Simulation summary

Task: estimate the hybrid DFT (HSE06) result for NbWRuC₃ (Cm, #8).
Answer: theoretical band gap 0.00 eV

Q: What does hybrid DFT (HSE06) give for ScAlN₂ (P4/nmm, #129)?
A: The theoretical band gap is 1.29 eV.

Task: estimate the DFT-PBEsol result for La₂YFe₂RuSi₆ (C2/m, #12).
Answer: formation energy -0.73 eV per atom

Task: estimate the DFT (r2SCAN) result for VCr₂ (Fd3̄m, #227).
Answer: density of states within about 0.4 eV of the Fermi level 1.167 states/eV per atom and highest zone-centre vibration of the computed cell 464.9 cm⁻¹

Task: estimate the PET-OMat-S (machine-learned potential) result for SrZn3Al (I4mm).
Answer: volume 21.2 Å³ per atom

Task: estimate the hybrid DFT (HSE06) result for Al2CO (R-3m) (remark: without LO-TO splitting).
Answer: highest zone-center phonon frequency 792 cm⁻¹

Task: estimate the DFT (r2SCAN) result for Be3CdZn3Se7 (R3m).
Answer: mean electron effective mass 0.20 electron masses

Q: What does HISS give for C₂Si₃ (R3m, #160)?
A: The theoretical band gap is 0.00 eV.

Task: estimate the M05-2X result for RbAlSi (P6₃/mmc, #194).
Answer: theoretical band gap 2.40 eV

Task: estimate the r²SCAN+SOC result for AgCu₂SbTe₄ (I4̄2m, #121) (at 4 GPa).
Answer: volume 27.6 Å³ per atom

Task: estimate the PET-MAD-S 1.6 (machine-learned potential) result for Rb3NbSeTe3 (R3m) (+2.4% biaxial strain in the (0001) plane).
Answer: volume 43.2 Å³ per atom

Q: What does DFT-PBEsol give for SrCuAs (P6₃/mmc, #194)?
A: The lowest optical phonon at the zone centre (negative if imaginary) is 79.89 cm⁻¹.

Q: What does DFT-PBEsol give for BaCuSn₃ (I4mm, #107)?
A: The density of states within about 0.2 eV of the Fermi level is 0.270 states/eV per atom, the shear modulus (Hill average) is 25.63 GPa, the Young's modulus (Hill average) is 66.65 GPa, the elastic constant C11 is 80.37 GPa, the elastic constant C12 is 52.36 GPa and the elastic constant C13 is 36.07 GPa.

Q: What does DFT (r2SCAN) give for SrAg2Se2 (I4/mmm)?
A: The lowest optical phonon at the zone centre (negative if imaginary) is 40.96 cm⁻¹.

Task: estimate the SevenNet-0 (machine-learned potential) result for LuPd₄In (F4̄3m, #216).
Answer: bulk modulus 143 GPa

Q: What does hybrid DFT (HSE06) give for CsRb₅C₂O₆F₂ (Pm, #6)?
A: The theoretical smallest direct gap is 4.899 eV.

Task: estimate the WC result for GaBP₂ (P4̄m2, #115).
Answer: formation energy -0.18 eV per atom

Q: What does MACE-MPA-0+D3(BJ) (machine-learned potential) give for K₄PdP₂S₈ (P1̄, #2)?
A: The volume is 25.5 Å³ per atom.

Q: What does SevenNet-0 (machine-learned potential) give for LaSc₃O₆ (R3, #146)?
A: The volume is 13.0 Å³ per atom.

Task: estimate the hybrid DFT (HSE06) result for Ga₂BAs₃ (I4̄m2, #119) (-1.5% biaxial strain in the (001) plane).
Answer: theoretical smallest direct gap 1.385 eV

Task: estimate the OFR2 result for TaRu₃Si₂ (P4/mmm, #123).
Answer: density of states within about 0.4 eV of the Fermi level 0.511 states/eV per atom

Q: What does DFT-PBEsol give for CsTlCu2Br3Cl (P1)?
A: The lowest optical phonon at the zone centre (negative if imaginary) is 18.67 cm⁻¹, the mean electronic relative permittivity is 3.830 and the long-wavelength refractive index (mean over directions) is 1.957.

Q: What does PET-OMat-S (machine-learned potential) give for TaRhPtZn (I-4m2)?
A: The volume is 15.2 Å³ per atom.

Q: What does PET-OMat-S (machine-learned potential) give for KRbMg2P2 (P4mm)?
A: The volume is 26.5 Å³ per atom.

Task: estimate the DFT-PBEsol result for ZrGeO₄ (Pmn2₁, #31).
Answer: theoretical band gap 1.97 eV

Task: estimate the DFT (r2SCAN) result for Nb₄VCrC₂N₄ (Cm, #8) (+1.5% biaxial strain in the (100) plane) (remark: without LO-TO splitting).
Answer: highest zone-center phonon frequency 646 cm⁻¹

Task: estimate the DFT (r2SCAN) result for BaSr2CaPt (P4/mmm).
Answer: density 4.249 g/cm³, mean distance to the nearest neighbour 3.216 Å, lattice constant a 6.070 Å, lattice constant c 5.810 Å and mean distance from the Pt site to its 6 nearest neighbours 2.992 Å

Task: estimate the DFT-PBEsol result for Cd₂Hg₂SeTe₃ (Pmm2, #25).
Answer: volume 32.7 Å³ per atom

Q: What does DFT-PBEsol give for InGa₅P₆ (P3m1, #156)?
A: The hole mass (harmonic mean over directions) is 0.304 m_e, the shear modulus (Hill average) is 47.20 GPa, the Young's modulus (Hill average) is 118.4 GPa, the elastic constant C11 is 147.8 GPa and the elastic constant C12 is 51.34 GPa.

Task: estimate the MACE-MPA-0 (machine-learned potential) result for TiSiO₄ (I4̄, #82) (+1.5% biaxial strain in the (001) plane) (remark: doubtful: it relaxed to a cell whose proportions differ from the given one's by over 8%).
Answer: energy relative to the unstrained cell 10.06 meV/atom and mean in-plane stress, positive in tension -1.887 GPa

Task: estimate the MACE-MPA-0 (machine-learned potential) result for Fe₆Ga₃Al₂V (Immm, #71).
Answer: formation energy -0.21 eV per atom

Q: What does DFT-PBEsol give for ZrNi₂Si₂ (I4/mmm, #139) (at 2.5 GPa)?
A: The lattice constant a is 3.714 Å, the lattice constant c is 9.605 Å, the density is 6.638 g/cm³, the mean distance to the nearest neighbour is 2.364 Å, the shortest distance from Si to its first shell of neighbours is 2.238 Å and the longest distance from Si to its first shell of neighbours is 2.303 Å.
In the lab, ZrNi2Si2 (I4/mmm) at ambient pressure shows a = 3.75, c = 9.68 Å (diffraction).